Calculated properties

| Crystal | Space group | System | Theory | Remark | Result | experiment |
|---|---|---|---|---|---|---|
| ferroelectric Pca2_1 Hf0.5Zr0.5O2(001) film sandwiched between W(110) electrodes under short-circuit conditions | - | 8 cation planes thick, ordered alloy, bcc W strained to fit the film, abrupt single-domain model, polarization counted from cubic fluorite, with 1/2 H added for each outermost cation at its top interface, polarized away from the top interface | TASK on r2SCAN+rVV10 geometries | the same calculation in HSE06 missed its lab check | φBn at the interface where P points from the electrode into the film 2.18 eV; electron Schottky barrier height with polarization pointing toward the interface 2.28 eV; hole injection barrier at the electrode from which the polarization points away 3.16 eV; p-type Schottky barrier with polarisation pointing towards the interface 3.07 eV | - |
| the reaction Mo((CH3)3CN)2Cl2* → Mo((CH3)3CN)2Cl* + Cl* on Mo(110) | - | - | RPBE//rev-vdW-DF2 | it probably has a faster way to split; an earlier saddle may be higher | forward activation barrier from the adsorbed reactant 0.56 eV; apparent activation barrier, referenced to the gas-phase reactant -1.76 eV | - |
| polar orthorhombic (Pca21) Hf0.5Zr0.5O2 with La on 6.25% of the cation sites and compensating vacancies on 1.56% of the O sites | - | (111) film at +2% biaxial strain, one quasi-random Hf15Zr15La2O63 cell, uniform polarization reversal with the polar and spacer layers swapping roles | r2SCAN+rVV10 | not checked against measurements | ferroelectric switching barrier 30.1 meV per formula unit; energy of the switched state relative to the initial state, with the dopant sites unchanged 16.3 meV per formula unit; spontaneous polarisation along c, taken as half the switched charge 39.1 μC cm⁻²; out-of-plane spontaneous polarisation 22.2 μC cm⁻² | - |
| InP | - | Al_In center, neutral | HSE06 (partly with r2SCAN force constants) + T-matrix and Boltzmann transport | the same calculation in r2SCAN missed its lab check | phonon thermal conductivity at room temperature and a defect density of 1 × 10¹⁷ cm⁻³ 71.6 W/mK; κL at room temperature with 1 × 10¹⁸ defects/cm³ 70.5 W/mK; lattice heat conductivity for 1 × 10¹⁹ defects per cubic centimeter at room temperature 62.9 W/mK; κL at room temperature with 1 × 10²⁰ defects/cm³ 37.3 W/mK; κ_lat(300 K) at a defect concentration of 1×10²¹ cm⁻³ 14.9 W/mK | - |
| L12 Al3Sc | Pm-3m | - | r2SCAN | - | length of lattice vector a 4.0866 angstrom | a = 4.103 Å (L12 ordered cubic, 300 K) |
| dimerized Si(100)-(2×1) surface saturated with one H atom per dimer atom | - | inhibitor layer of acetic acid (bound by AcOH + H* → C2H3O2* + H2), 1.18 nm² cell | optB88-vdW//r2SCAN+rVV10 | r2SCAN+rVV10 missed its lab check on layers' densities and losses; this layer may not form | differential reaction energy per molecule between coverages of 5.1 and 5.9 nm⁻² -0.82 eV; differential reaction energy per molecule between coverages of 5.9 and 6.8 nm⁻² -0.87 eV | - |
| otherwise H-passivated Si(110) surface | - | reaction SiH2Cl2(g) → SiH2Cl* + Cl* (dissociative adsorption) at two bonded surface atoms (bare Ge and bare Ge), 1.25 nm² cell | transition-state theory on rev-vdW-DF2//r2SCAN+rVV10 | r2SCAN+rVV10 missed its lab check on barriers | log10 k (s⁻¹) for barrier crossing from the adsorbed state, 800 °C 9.5; log10 k (s⁻¹) for barrier crossing from the adsorbed state, 1000 °C 9.8 | - |
| Mo(CO)6 on the TiN(111) surface passivated by 1 ML of oxygen in the next nitrogen lattice sites, a third of it O-H groups and the rest bare O | - | coverage 1.08 per nm², intact | vdW-DF2 | not checked against measurements; an idealized termination | ΔE_ads (negative means binding) -0.50 eV | - |
| transition structure for formation of BHCl2 and Al(CH3)2Cl via gas-phase ligand exchange of BCl3 with AlH(CH3)2 | - | singlet path, step 2 of 2 | ωB97X-D3(BJ) | - | distance between the B and Cl atoms whose bond is broken in the reaction 2.64 angstrom; MBO(B–Cl) for the bond broken during the reaction 0.22; distance between the Al and H atoms whose bond is broken in the reaction 2.02 angstrom; MBO(Al–H) for the bond broken during the reaction 0.17; B–H distance (bond formed in the reaction) 1.21 angstrom; B-H Mayer bond order (bond formed by the reaction) 0.79 | - |
| InGaZnO4 in the amorphous phase | - | In atom (bonded to 5 O; 2.56 Å from the defect) at an O vacancy holding one H (charge -1; as H on metal; the missing O was bonded to 2 In and 1 Ga; nearest metals Ga at 2.1 Å, Ga at 2.3 Å, In at 2.6 Å, In at 2.8 Å and In at 3.5 Å) | LAK on r2SCAN geometries | such values missed their lab check, which had only other elements; a learned potential made the glass; it may ionize in a larger cell; metals trap two of the electrons, and in HSE06 such forms are almost never as stable as charge +1 | ¹¹⁵In nuclear quadrupole coupling constant (C_Q) -244 MHz | - |
| amorphous Si4O5N2 | - | one NO molecule, at one cell's lowest site, centred 2.79 Å from the nearest atom of the undisturbed glass, closest contact N to O 2.72 Å | PBE0-D3(BJ) on r2SCAN+rVV10 geometries | not checked against measurements; a learned potential made the glass; the search can miss sites where the gas takes an electron or reacts; a structure isn't fully relaxed | incorporation energy E_inc (free-gas reference, negative means bound) -0.12 eV | - |
| gas-phase reaction Ru(cyclo[CHCHCHCHN])(EtCp) + SiH(NH2)3 → RuH(EtCp) + Si(NH2)3(cyclo[NCHCHCHCH]) | - | second reactant: a molecular model of a hydride on nitride; surface modeled: silicon nitride | ωB97X-D3(BJ) | another of the model's groups binds in the highest saddle, which may lie too low | ΔS‡(298 K, 1 bar) relative to separated reactants on the singlet surface -197.8 J/(mol K); ZPE contribution to ΔH‡ relative to the separated reactants on the singlet surface 6.4 kJ mol⁻¹ | - |
| amorphous SiO2 surface bearing 4.1 OH groups per nm² | - | reaction [C5H13O2Si]* + Ru(dmbd)(CO)3 → [C5H13O2Si]Ru(dmbd)(CO)2* + CO (Ru(dmbd)(CO)3 = tricarbonyl(2,3-dimethylbutadiene)ruthenium) at a full inhibitor layer of trimethoxy(propyl)silane (bound by Si(nPr)(OMe)3 + H* → SiC5H13O2* + CH4O; 2.8 per nm²), 1.45 nm² cell, gas at 10 Pa | transition-state theory on ωB97M-V//r2SCAN+rVV10 | not checked against measurements; one patch of a glass that a learned potential made; the slab has a lower form; with estimated vibrations | Arrhenius Ea of the reaction from the adsorbed state at 250 °C 1.86 eV; log10[k(250 °C)/s⁻¹] for the adsorbed precursor state reacting -6.9; base-10 logarithm of the reverse rate coefficient in s⁻¹ at 250 °C 9.1; log10 of the reaction probability at 250 °C -20.0 | - |
| Pd3Pb2As | Cmc21 | r2SCAN structure, axes c < b < a | r2SCAN+SOC | - | ballistic-limit conductance per cross-sectional area, current crossing the (111) plane 0.305 ×10¹⁵ S/m² | - |
| disordered RuO2 on Ru(0001) with an OH density of 3.8 nm⁻² (ruthenium native-oxide model) | - | MoF6 adsorbed, 1.57 nm² cell | r2SCAN+rVV10 | a structure isn't fully relaxed; one patch of a glass that a learned potential made; the reference surface relaxed to a lower form | adsorption-induced change in cell dipole moment, positive with the positive end outward -0.62 e Å; ΔWF upon adsorption 0.71 eV; ZPVE contribution to the adsorption energy 0.02 eV; ΔS_ads^harm at 250 °C, 1 bar -177 J/(mol K) | - |
| surface reaction H2O(ads) + O(ads) → 2 OH(ads) on Ir(211) | - | - | r2SCAN+rVV10//rev-vdW-DF2 | not checked against measurements | reaction energy E_rxn, non-interacting separate adsorbates -0.52 eV | - |
| reaction Ni(tmeda)Cl2(g) + 2 SiH4(g) → NiSi(s) + tmeda(g) + SiCl2(g) + 4 H2(g) | - | tmeda: tetramethylethylenediamine | rev-vdW-DF2 | this method missed its lab check, putting depositions too far uphill | electronic energy of reaction -0.76 eV; Gibbs free energy of reaction at 200 °C and 1 bar partial pressure of each gas -2.95 eV; Gibbs free energy of reaction at 300 °C and 1 bar partial pressure of each gas -3.35 eV; Gibbs free energy of reaction at 400 °C and 1 bar partial pressure of each gas -3.75 eV | - |
| monoclinic HfO2 | - | Va_O–La_Hf pair, on the O site with 3 Hf neighbours at a mean 2.08 Å, net spin 0 μB at charge -1 and 1 μB at charge -2 | HISS | - | mass-weighted lattice relaxation ΔQ between the -1 and -2 charge states 2.14 amu^½ Å; largest atomic displacement between the -1 and -2 charge states 0.10 angstrom | - |
| SiO2 on Si(001) | - | Si dangling bond (backed by three Si, a model of the Pb1 centre) near the interface, 0.6 Å into the Si from interface 2, total charge 0, reaction: Si• + H2 → Si-H + H | LC-ωPBE | one path at one site in one model; the products have a lower arrangement; the same calculation in HSE06 missed its lab check | reverse activation energy 0.10 eV; energy change of the reaction (products minus reactants) 0.89 eV | - |
| polar orthorhombic (Pca21) Hf0.5Zr0.5O2 | - | (101) film at -3% biaxial strain, one quasi-random Hf16Zr16O64 cell, single domain, axis 1 the long one and 3 along the polarization as counted from fluorite | PBEsol | not checked against measurements | d33,f along the film normal -7.07 pm/V | - |
| amorphous Al2O3 surface bearing 7.2 OH groups per nm² | - | reaction SiH3Cl → SiH3* + Cl*, 1.11 nm² cell, gas at 10 Pa | transition-state theory on rev-vdW-DF2//r2SCAN+rVV10 | this method missed its lab check on sticking probabilities; a lower path may exist; a product has no bond to the surface, and might desorb; includes a surface proton's move; one patch of a glass that a learned potential made; the product can fall back, so it assumes a further step that takes 1 s; the slab has a lower form; with estimated vibrations | common logarithm of the net per-site reaction rate in s⁻¹ at 150 °C, competition from other reactions ignored -5.4; common logarithm of the net per-site reaction rate in s⁻¹ at 250 °C, competition from other reactions ignored -5.2; common logarithm of the net per-site reaction rate in s⁻¹ at 350 °C, competition from other reactions ignored -6.5; common logarithm of the net per-site reaction rate in s⁻¹ at 450 °C, competition from other reactions ignored -7.5 | - |
| adsorbed TiI3 on the Al-terminated γ-TiAl(110) surface | - | - | detailed balance with unit sticking on rev-vdW-DF2 | this method missed its lab check on binding energies | desorption rate constant at 200 °C, log10(k/s⁻¹) -14.1; desorption rate constant at 300 °C, log10(k/s⁻¹) -8.6; desorption rate constant at 400 °C, log10(k/s⁻¹) -4.7 | - |
| layer-doped antipolar Pbca HfO2 (50% Zr on a cation basis, filling in turn neighboring cation planes whose normal is the polar phase's b axis) | - | stress-free, Hf16Zr16O64 cell | r2SCAN+rVV10 | - | CN_eff(Zr) 6.9; mean bond length around Zr 2.148 angstrom; CN_eff(Hf) 6.9; mean bond length around Hf 2.135 angstrom; CN_eff(O) 3.5; mean bond length around O 2.140 angstrom | - |
| gas-phase reaction CH3CH2CH2N(CH3)CH3 → HN(CH3)2 + CH3CHCH2 | - | - | transition-state theory on CCSD(T)//PBE0-D3(BJ) with Lindemann falloff | the same calculation in ωB97M-V missed its lab check on main-group rates | log10(k_uni/s⁻¹) at 300 °C, 100 Pa N2 buffer gas -12.2 | - |
| *PH3 → *PH2 + *H on the Al/Ir-terminated IrAl(110) facet | - | - | rev-vdW-DF2 | not checked against measurements | reaction energy E_rxn, non-interacting separate adsorbates -0.80 eV | - |
| InN | - | Al_i center | HSE06 + a hydrogenic model with r2SCAN's band mass | an unsure finite-size correction; a lower state may be missing; this method missed its lab check | (3+/2+) level relative to the valence band maximum 0.63 eV; (3+/2+) level's depth below the conduction band minimum 0.05 eV; (2+/+) level relative to the valence band maximum 0.66 eV; (2+/+) level's depth below the conduction band minimum 0.02 eV; (+/0) level relative to the valence band maximum 0.68 eV; (+/0) level's depth below the conduction band minimum 0.00 eV | - |
| a-InGaZnO (In:Ga:Zn = 2:1:1) | - | O atom (neighbours Ga at 1.88 Å (which has 4 O), In at 2.11 Å (6 O), In at 2.12 Å (6 O); 2.48 Å from the defect) at an O vacancy (charge +1; the missing O was bonded to 1 In, 2 Ga and 1 Zn; nearest metals Ga at 1.8 Å, Ga at 1.9 Å, In at 2.2 Å, Zn at 2.2 Å and In at 3.7 Å) | r2SCAN | a learned potential made the glass; this form is never the stable one in HSE06 | local s spin magnetization inside the PAW sphere 0.007 electrons; p contribution to the atom's net spin in its projector augmented-wave (PAW) sphere 0.061 electrons | - |
| amorphous In-Ga-Zn oxide (In:Ga:Zn = 3:2:1) | - | Zn atom (bonded to 5 O; 2.40 Å from the defect) at interstitial H (charge +1; as a hydroxyl; nearest metals Zn at 2.4 Å, Ga at 2.5 Å, In at 2.6 Å, In at 2.9 Å and Ga at 3.0 Å) | r2SCAN | not checked against measurements; a learned potential made the glass; without the cell's charged background, about 0.2 eV higher per unit of positive charge; with the core hole its sign may differ | initial-state contribution to the Zn 1s binding energy shift from the average over Zn atoms in the defect-free film -0.08 eV; change in the atom's initial-state Zn 1s binding energy on introducing the defect -0.01 eV | - |
| gaseous GaBr3(SMe2)⁺ | - | doublet, cation of: tribromo(dimethyl sulfide)gallium | ωB97X-D3(BJ) | - | maximum Br-Ga-S angle 111 degrees | - |
| amorphous oxide of In and Zn in the atomic ratio 1:2 | - | O atom (bonded to 2 In and 1 Zn; 2.95 Å from the defect) at an O vacancy holding one H (charge +1; as H on metal; the missing O was bonded to 3 In and 1 Zn; nearest metals Zn at 2.1 Å, In at 2.1 Å, In at 2.6 Å, In at 3.1 Å and In at 3.2 Å) | r2SCAN | such values missed their lab check; a learned potential made the glass | C_Q (e²qQ/h) of ¹⁷O -3.34 MHz; asymmetry ηQ of the quadrupole coupling tensor 0.54 | - |
| a-InGaZnO (In:Ga:Zn = 1:1:4) | - | In atom (bonded to 5 O; to 6 O without the defect; 2.60 Å from the defect) at an O vacancy holding two H (charge +2; as one H on metal and a hydroxyl; the missing O was bonded to 1 In and 3 Zn; nearest metals Zn at 1.9 Å, Zn at 2.0 Å, Zn at 2.4 Å, In at 2.6 Å and Ga at 3.1 Å) | HSE06 on r2SCAN geometries | such values missed their lab check, which had only other elements; a learned potential made the glass | ¹¹⁵In nuclear quadrupole coupling constant (C_Q) 94 MHz | - |
| isolated neutral Ne–Nb diatomic system | - | lowest electronic state found, head-on collision, by centre-of-mass energy | scalar-relativistic Hartree-Fock | not checked against measurements | r_min(E = 1 eV) 2.033 angstrom; r_min(E = 3 eV) 1.765 angstrom; r_min(E = 10 eV) 1.488 angstrom; r_min(E = 30 eV) 1.220 angstrom; r_min(E = 100 eV) 0.908 angstrom; r_min(E = 300 eV) 0.681 angstrom | - |